First-principles data

SevenNet-l3i5 (machine-learned potential) gives Rb4AgFeF8 (C2/m) (remark: not the ground state) a bulk modulus of 27 GPa.
SevenNet-0 (machine-learned potential) gives CuGaO2 (P3m1) a lowest optical phonon at the zone centre (negative if imaginary) of 57.05 cm⁻¹.
GGA-PBE gives a sheet of VSeTe (+0.75% uniaxial strain in its plane, at right angles to a shortest lattice vector) (remark: doubtful) a work function of 5.21 eV.
Stillinger-Weber (force field) predicts that Cd2HgZnS4 (P3m1) (P3m1 order with 30% unlike pairs) has a volume of 23.5 Å³ per atom.
r²SCAN predicts that Ti2HfO5 (Cm) has a formation energy of -3.27 eV per atom.
When BiSI (Pnma) is measured, the smallest direct gap is 1.63 eV (room-temperature photoluminescence peak). PBE+D3(BJ) gives demicheleite-(I) (bismuth sulfide iodide) a computed smallest direct gap of 1.776 eV.
DFT-LDA predicts that spinel disodium tungstate (-3% uniaxial strain along [111]) has a hole mass (harmonic mean over directions) of 4.000 m_e.
GGA-PBE predicts that Mg3Y2As4 (P-43m) (+1.5% biaxial strain in the (001) plane, other dimensions held) has a mean distance to the nearest neighbour of 2.772 Å, a shortest distance from Y to its first shell of neighbours of 2.744 Å and a longest distance from Y to its first shell of neighbours of 2.868 Å.
r²SCAN gives GaAlAsBi (Pmm2) (+2% uniaxial strain along [001], other dimensions held) an energy relative to the unstrained cell of 2.840 meV/atom and a uniaxial stress, positive in tension of 1.727 GPa.
SCAN gives Zr2N (P42/mnm) (+2.4% uniaxial strain along [001]) a density of states within about 0.2 eV of the Fermi level of 0.473 states/eV per atom.
Measurements on MoSSe (Janus 1H monolayer, P3m1) find an optical gap of 1.75 eV (monolayer, 77 K, photoluminescence). B3LYP gives MoSSe (P-6m2) (-0.75% biaxial strain in the (0001) plane) a computed band gap of 1.73 eV.
GGA-PBEsol predicts that ordered Ga0.5In0.5As0.5Sb0.5 (P3m1) has a shear modulus (Hill average) of 27.50 GPa, a Young's modulus (Hill average) of 70.39 GPa, an elastic constant C11 of 93.97 GPa, an elastic constant C12 of 38.09 GPa, an elastic constant C13 of 25.67 GPa and an elastic constant C33 of 112.6 GPa.
GFN1-xTB (tight binding) predicts that CoNi4Si10 (Immm) (-3% biaxial strain in the (100) plane) has an energy relative to the unstrained cell of 11.65 meV/atom and a mean in-plane stress, positive in tension of -4.103 GPa.
PBE+U gives manganese metastannate (MnSnO3) (R-3) (on the lattice of MnGeO3) a largest spin moment on one atom of 4.599 μB.
r²SCAN gives ScGa4Al3N8 (Pm) (-2% uniaxial strain along [100]) a hole mass (harmonic mean over directions) of 0.735 m_e, an energy relative to the unstrained cell of 3.999 meV/atom and a uniaxial stress, positive in tension of -5.433 GPa.
PET-OMat-S (machine-learned potential) predicts that NbMnB4 (Pmmm) has a formation energy of -0.44 eV per atom.
DFT-LDA gives ordered Hf0.2Zr0.8O2 (I4/m) (+0.75% biaxial strain in the (001) plane) (remark: doubtful: the result may have an error that comes from the set-up or the analysis) a mean electron effective mass of 0.77 electron masses.
GGA-PBE predicts that rock-salt scandium monoarsenide (remark: without LO-TO splitting) has a highest zone-center phonon frequency of 233 cm⁻¹.
RPBE gives Ta3Ga2 (P4/mbm) (remark: doubtful: it includes the strain energy of another functional's geometry) a formation energy of -0.23 eV per atom.
RPBE gives CoRuSn4 (P4/mmm) (remark: without LO-TO splitting) a highest zone-center phonon frequency of 179 cm⁻¹.
GGA-PBEsol gives In4GaP5 (R3m) a hole mass (harmonic mean over directions) of 0.129 m_e.
When unstrained RbSO2F (P21/m) is measured, the volume is 19.16 Å³/atom (diffraction). PBEsol+D3 predicts that rubidium fluorosulfite (RbSO2F) (P2_1/m) (+1% biaxial strain in the (001) plane) has a volume of 18.0 Å³ per atom.
GGA-PBEsol gives Cu3GaN (Pm-3m) a density of states within about 0.2 eV of the Fermi level of 0.372 states/eV per atom, a shear modulus (Hill average) of 33.07 GPa, a Young's modulus (Hill average) of 92.06 GPa, an elastic constant C11 of 203.9 GPa, an elastic constant C12 of 111.2 GPa and an elastic constant C44 of 26.31 GPa.
In the lab, Ca0.50Pb0.50TiO3 (alloy) shows a static permittivity of 525 (298 K, approximate, ~80 nm thick polycrystalline film). GGA-PBE gives CaPbTi2O6 (P4mm) (at 2.5 GPa) a static dielectric constant of 78.4.
GGA-PBEsol predicts that ordered Ga0.5Al0.5Sb0.375As0.625 (Pm) has a formation energy of -0.25 eV per atom.
PBE+D3(BJ) gives Bi5SbSe4Te5 (Cm) (-2.4% biaxial strain in the (001) plane) a mean electron effective mass of 0.25 electron masses.
GGA-PBEsol gives a sheet of NbWS4 (+2% biaxial strain in its plane) a mean distance to the nearest neighbour of 2.422 Å, a height between the outermost atoms of 3.084 Å, a shortest distance from Nb to its first shell of neighbours of 2.452 Å and a longest distance from Nb to its first shell of neighbours of 2.481 Å.
GGA-PBE predicts that MgCo7O8 (P3m1) (remark: not the ground state) has a net magnetic moment of 1.31 μB per atom.
MACE-MPA-0 (machine-learned potential) predicts that ordered Ge0.5Si0.5O2 (P2_12_12) has a volume of 8.7 Å³ per atom.
r²SCAN predicts that CuFe2Co2Ni7 (P-4m2) has a density of states within about 0.4 eV of the Fermi level of 0.764 states/eV per atom, a spin polarisation near the Fermi level of -64.05 % and a largest spin moment on one atom of 3.012 μB.
In experiments on unstrained MoN (δ, hexagonal), the bulk modulus is 345 GPa. GGA-PBE gives molybdenum mononitride (MoN) (P6_3/mmc) (on the lattice of NbN) a bulk modulus of 260 GPa.
GGA-PBEsol gives RuAg (Cmmm) (at 6 GPa) a volume of 14.7 Å³ per atom.